First-principles data

formula	space group	system	method	remark	highest zone-center phonon frequency [cm-1]	expt.
MgCd3S2Se2	R3m	-1% biaxial strain in the (0001) plane	PBEsol	without LO-TO splitting	305	-
Mg5STe4	R3m	-	MACE-MPA-0 (machine-learned potential)	without LO-TO splitting	342	-
C6N6O3	P63/m	at 4 GPa	r²SCAN+D3(BJ)	without LO-TO splitting	2285	-
C2N2	Pbca	P = 3 GPa	rVV10	without LO-TO splitting	2328	C2N2 (Pbca) at ambient pressure: highest zone-centre phonon 2340 cm⁻¹ (20 K, Raman spectroscopy)
SrCa3Zn2	P4mm	-	r2SCAN	without LO-TO splitting	170	-
VGeAs	I4mm	-	HSE06	doubtful: the run may have ended in a false, metastable or unconverged electronic or spin state; without LO-TO splitting	271	-
NbGaF6	P312	under biaxial strain of +1.6% in the (0001) plane, other dimensions fixed	r2SCAN	doubtful: it relaxed to a cell whose proportions differ from the given one's by over 8%; without LO-TO splitting	660	-
C38-type MnAlGe	-	-	HSE06	doubtful; without LO-TO splitting	325	-
ScInGaN3	P3m1	P = 6 GPa	PBEsol	without LO-TO splitting	639	-
In3Al2As5	R3m	P = 1 GPa	HSE06	without LO-TO splitting	375	-
LuBrI2	P21/m	fixed LaBrI2 cell	r2SCAN	without LO-TO splitting	139	-
CdMg2SeTe2	C222	-	r2SCAN	without LO-TO splitting	302	-
CdZnSi2As4	I-4	(100) biaxial strain, ε = -1%	r2SCAN	without LO-TO splitting	399	-
Heusler Zr2TiAl	-	-	HSE06	doubtful; without LO-TO splitting	278	-
SrPdZnGa	R3m	-	PBEsol	without LO-TO splitting	217	-
La2CoNiO6	R-3	-	r2SCAN	without LO-TO splitting	576	-
Si3C2	Cm	(001) biaxial strain, ε = -0.8%	PET-OMAD-S (machine-learned potential)	without LO-TO splitting	996	-
Mg3ZnSi2O8	Cm	-	PBEsol	without LO-TO splitting	855	-
CsLiSe	P4/nmm	-	PBEsol	without LO-TO splitting	348	-
Ta7Pt	I4/mmm	-	EAM (force field)	without LO-TO splitting	158	-
NiAs-type BaO	P63/mmc	under biaxial strain of +2% in the (10-10) plane, other dimensions fixed	r2SCAN	without LO-TO splitting	413	unstrained BaO (Fm-3m): highest zone-centre phonon 146 cm⁻¹ (infrared TO mode)
GeSi7	Cm	under biaxial strain of -2.4% in the (001) plane, other dimensions fixed	r2SCAN	without LO-TO splitting	538	-
Au4AgIn	C2/m	-0.8% [001] uniaxial strain	PBEsol	without LO-TO splitting	161	-
Pd2Te2IBr3	Pm	-	rVV10	without LO-TO splitting	201	-